Computed values

NaGeP(11-20) (space group P6₃mc), slab thickness = 9.0 Å / HISS / calculated band gap 1.01 eV
AuI (space group C2/m), two-dimensional crystal, 1-layer / DFT-LDA / electron affinity 3.08 eV
Ca₂MgPt₄Al₃ (space group P-4m2), neutral platinum monovacancy (V(Pt)) (site 3 of 3), 40-atom simulation cell, with respect to the elemental phases / r2SCAN meta-GGA / formation energy 2.93 eV
layered perovskite NaLaTiO₄(100), slab thickness = 9.4 Å / GGA-PBEsol / electron affinity 2.30 eV
Mg₆Bi₂N (space group Fm-3m), neutral magnesium monovacancy (V(Mg)), 36-atom simulation cell, with respect to the elemental phases / r2SCAN meta-GGA / formation energy -0.69 eV
La3Se2S (space group P-3m1), neutral Se interstitial, 24-atom cell / GGA-PBEsol / density of states within about 0.4 eV of the Fermi level 0.493 states/eV per atom
TaRhCu₄ (space group F-43m) / GGA-PBEsol / formation energy -0.14 eV per atom
CoPd₃ (space group P4/mmm) / PBEsol+SOC / net magnetic moment 0.71 μB per atom [lab value: CoPd3 (alloy, Fm-3m): saturation moment per atom = 0.85 μB (magnetic induction)]
Sr₂RuPt₃Ge₄ (space group P-4m2), substitutional silver on the platinum site (Ag(Pt)) (4-fold site), 1 in every 9 substituted / SOGGA11 / substitution energy 1.55 eV
Sc₂AsSe (space group R-3m) / r2SCAN meta-GGA / lattice constant a 3.862 Å / lattice constant c 19.05 Å / density 4.935 g/cm³ / mean distance to the nearest neighbour 2.712 Å / mean distance from As to its 6 nearest neighbours 2.685 Å
TiPd2In (space group Fm-3m), Au substituting for Pd, 1 in 16 / GGA-PBEsol / density of states within about 0.4 eV of the Fermi level 0.745 states/eV per atom
ZrNbRu₂(110) (space group Fm-3m), slab thickness = 9.0 Å / GGA-PBEsol / work function 4.32 eV
PtPd₃Se₈ (space group C2/m), neutral platinum interstitial (Ptᵢ), 36-atom simulation cell, with respect to the elemental phases / rVV10 / formation energy 0.43 eV
TiV5CrMo (space group Immm) / PET-OMat-S (machine-learned potential) / volume 13.8 Å³ per atom
Mn₂NiO₈, two-dimensional crystal / PBEsol+U / electron affinity 6.55 eV
Pt₅NiGeSi₂ (space group C2), neutral silicon antisite on the germanium site (Si(Ge)), 36-atom host supercell / r2SCAN meta-GGA / density of states within about 0.4 eV of the Fermi level 0.316 states/eV per atom